DFT results

When In0.25Ga0.75N (alloy, wurtzite, P63mc) is measured, the band gap is 2.71 eV (film, spectroscopic ellipsometry).
Q: What does LDA give for the gallium indium nitride Ga3InN4 (space group Pm-3m, #221)?
A: The computed bandgap is 0.00 eV.

Task: estimate the PET-OMat-S (machine-learned potential) result for the W-Mn-Pt compound W3Mn3Pt2 (space group P-6m2, #187) (biaxially strained by +3% in the (11-20) plane, cell otherwise fixed).
Answer: total energy per atom referenced to zero strain 23.19 meV per atom and avg. in-plane stress (+ = tension) 5.984 GPa

In experiments on Fe0.5Ni0.5 (alloy, Fm-3m), the ordered moment is 2.54 μB (single crystal, for Fe, 300 K, disordered, neutron scattering).
Task: estimate the AM05 result for the Fe-Ni compound FeNi (space group Pm-3m, #221).
Answer: electronic density of states near the Fermi level (within about 0.2 eV) 1.627 states/eV per atom, Fermi velocity averaged over the Fermi surface 2.530 10⁵ m/s, spin polarisation of the electronic states near the Fermi level -79.10 % and largest local spin magnetic moment μ_spin 2.723 μ_B

Q: What does PBE give for the manganese platinum nickel nitride Mn6PtNiN2 (space group P4/mmm, #123)?
A: The electronic density of states near the Fermi level (within about 0.2 eV) is 1.309 states/eV per atom.

Q: What does SevenNet-l3i5+D3(BJ) (machine-learned potential) give for B8 BaO?
A: The V/N is 21.0 Å³/atom.

Q: What does PET-OMAD-S (machine-learned potential) give for the Y-Hg compound YHg (space group Pm-3m, #221) (remark: without LO-TO splitting)?
A: The ω_max(Γ) is 100 1/cm.

Task: estimate the MS2 result for the barium zirconium titanium oxide Ba2ZrTiO6 (space group P4mm, #99) (remark: doubtful: it includes the strain energy of another functional's geometry).
Answer: formation energy from the elements -3.39 eV atom⁻¹

Q: What does PBE give for the Ta-Ru compound TaRu3 (space group Pm-3m, #221) (with the lattice vectors of TaCo3) (remark: without LO-TO splitting)?
A: The ω_max(Γ) is 329 1/cm.

Experiment gives Pt (Fm-3m) a shear modulus of 61 GPa (fcc, commercial purity), a Young's modulus of 166 GPa (fcc), a C11 of 347 GPa (cubic, single crystal, 298 K), a C12 of 251 GPa (cubic, single crystal, 298 K) and a C44 of 76.5 GPa (fcc).
Q: What does EAM (force field) give for Pt (space group Fm-3m, #225)?
A: The G_Hill is 62.15 GPa, the VRH Young's modulus is 173.6 GPa, the second-order elastic constant C11 is 341.9 GPa, the second-order elastic constant C12 is 250.1 GPa and the second-order elastic constant C44 is 76.11 GPa.

Q: What does PW91 give for γ′-TiCo3?
A: The electronic density of states near the Fermi level (within about 0.2 eV) is 1.307 states/eV per atom and the largest local spin magnetic moment μ_spin is 0.000 μ_B.

Experiment gives unstrained AlN (P63mc) a band gap of 6.1 eV (direct).
Q: What does PBE give for wurtzite AlN (-0.5% equibiaxial strain in (0001))?
A: The computed direct band gap is 4.157 eV.

Task: estimate the PBE result for the strontium magnesium sulfide SrMgS2 (space group R-3m, #166) (uniaxial strain ε = -1% along [11-20]).
Answer: V/N 22.4 Å³/atom

Task: estimate the PBE+D3(BJ) result for Ga2SeS (space group R3m, #160).
Answer: ρ_calc 4.551 g/cm3, mean distance to the closest neighbouring atom 2.409 Å, lattice parameter a 3.681 Å, cell parameter along the c axis 23.36 Å and average Ga-site bond length (4 nearest neighbors) 2.419 Å

Q: What does LDA give for the zirconium niobium nitride Zr2Nb3N5 (space group R-3m, #166) (at a pressure of 3 GPa) (remark: doubtful)?
A: The electronic density of states near the Fermi level (within about 0.2 eV) is 0.455 states/eV per atom.

Q: What does PBEsol give for the indium gallium selenide In3GaSe4 (space group Cmmm, #65)?
A: The V/N is 23.6 Å³/atom.

Q: What does PBE give for Hf2SiN4 (space group I-42d, #122)?
A: The formation energy from the elements is -1.39 eV atom⁻¹.